Calculated properties

crystal & symmetry & case & functional & remark & result & measured \\
\hline
Y2AgSn & P4/mmm & - & HSE06 & - & bulk modulus 66 GPa & - \\
Sr2PI & P-3m1 & - & GGA-PBEsol & - & hole mass (harmonic mean over directions) 1.082 m_e; shear modulus (Hill average) 15.00 GPa; Young's modulus (Hill average) 38.45 GPa; elastic constant C11 56.71 GPa; elastic constant C12 20.70 GPa & - \\
SrPd2Al & P63/mmc & - & LDA & - & density of states within about 0.2 eV of the Fermi level 0.435 states/eV per atom & - \\
WRuCoPt & Pmmm & - & PET-OMat-S (machine-learned potential) & without LO-TO splitting & top optical phonon 212 cm-1 & - \\
Si2Ge3C & Imm2 & - & r²SCAN & - & lattice constant a 3.681 Å; lattice constant b 11.12 Å; lattice constant c 5.241 Å; density 4.430 g/cm³; mean distance to the nearest neighbour 2.141 Å; shortest distance from C to its first shell of neighbours 2.000 Å & - \\
InSeI & C2/m & - & LDA & doubtful: it relaxed to a cell whose proportions differ from the given one's by over 8% & volume 32 Å³/atom & InSeI (I41/a): volume 36.45 Å³/atom (diffraction) \\
ordered Ga0.75Al0.25Sb & P3m1 & - & r2SCAN0 & - & computed band gap 1.6 eV & - \\
Ga2SSe2 & Cc & - & PET-OMAD-S+D3(BJ) (machine-learned potential) & - & bulk modulus 39 GPa & - \\
CsLuTe2 & R-3m & - & r²SCAN & - & computed band gap 1.7 eV & - \\
Mg2HgZnSe4 & Pmm2 & - & LDA & doubtful & static permittivity 11 & - \\
YCdCu & I4mm & - & GGA-PBEsol & - & elastic Debye temperature 239.8 K & - \\
ordered Sc0.5Al0.5N & Pmm2 & - & r²SCAN & without LO-TO splitting & top optical phonon 783 cm-1 & - \\
Hf3In & Pm-3n & - & r²SCAN & - & bulk modulus 113 GPa & - \\
CrMn2Ni & P4/mmm & uniaxial ε_[100] = +1.5%, ε⊥ = 0 & r²SCAN & doubtful & net moment 1.4 μB/atom & - \\
RhAsTe & P213 & in the RhAsSe lattice & r²SCAN & without LO-TO splitting & top optical phonon 299 cm-1 & - \\
Ag2PbS3 & Cmc21 & in the Ag2GeS3 lattice & r²SCAN & doubtful: this method may have relaxed the cell to another structure than the given one; without LO-TO splitting & top optical phonon 260 cm-1 & - \\
CdZn2SSe2 & Cm & - & r2SCAN+D3(BJ)-ATM & - & energy of formation -0.8 eV/atom & - \\
CuAg7P4 & P-43m & - & GGA-PBEsol & - & computed band gap 0.0 eV & - \\
Mo3S3Se2Te & Cm & (001) plane strained biaxially by +0.75% & r2SCAN+D3(BJ) & - & lattice constant a 17.07 Å; lattice constant b 3.300 Å; lattice constant c 6.756 Å; density 6.092 g/cm³; mean distance to the nearest neighbour 2.465 Å; shortest distance from S to its first shell of neighbours 2.395 Å & - \\
Cs2AgRhCl6 & P-3m1 & (10-10) plane strained biaxially by -1% & HSE06 & - & computed band gap 2.5 eV & - \\
AuAsSe & Cm & in the AuAsTe lattice & HSE06+D3(BJ) & - & density of states within about 0.2 eV of the Fermi level 0.199 states/eV per atom & - \\
ordered Cs0.75Rb0.25Br & Cmmm & - & DD-RSH-CAM & - & computed band gap 7.6 eV & - \\
ordered NaBeAs0.25P0.75 & I4mm & P = 9 GPa & r2SCAN+D4 & - & computed smallest direct gap 1.965 eV & - \\
Ta3W2Mo & P4/mmm & - & HSE06 & doubtful: it includes the strain energy of another functional's geometry & energy of formation -0.1 eV/atom & - \\
NiIn2 & Fm-3m & - & r²SCAN & - & density 8.174 g/cm³; mean distance to the nearest neighbour 2.669 Å; lattice constant a 6.165 Å; mean distance from the Ni site to its 8 nearest neighbours 2.669 Å & - \\
BaPdZn2Si & I4mm & - & rVV10 & - & density of states within about 0.2 eV of the Fermi level 0.469 states/eV per atom & - \\
CaY2O4 & Fd-3m & - & LDA & - & computed band gap 4.1 eV & - \\
Hf2Ti2O & P-3m1 & in the Hf2Zr2O lattice & r²SCAN & - & mean distance to the nearest neighbour 2.639 Å; mean distance from the Ti site to its 12 nearest neighbours 3.180 Å & - \\
K2MnCl4Br2 & I4/mmm & +2.4% equibiaxial strain in (001), other strain components zero & HSE06 & - & largest spin moment on one atom 3.335 μB; energy relative to the unstrained cell 2.649 meV/atom; mean in-plane stress, positive in tension 0.573 GPa & - \\
La2Ag & I4/mmm & - & r²SCAN & - & energy of formation -0.2 eV/atom & - \\
Co2Zn2Ge & P-3m1 & uniaxial strain ε = -2.4% along [11-20] & optPBE-vdW & - & lowest optical phonon at the zone centre (negative if imaginary) 111.1 cm⁻¹ & - \\
Re3N & P-6m2 & - & r²SCAN & - & lowest optical phonon at the zone centre (negative if imaginary) 126.8 cm⁻¹ & - \\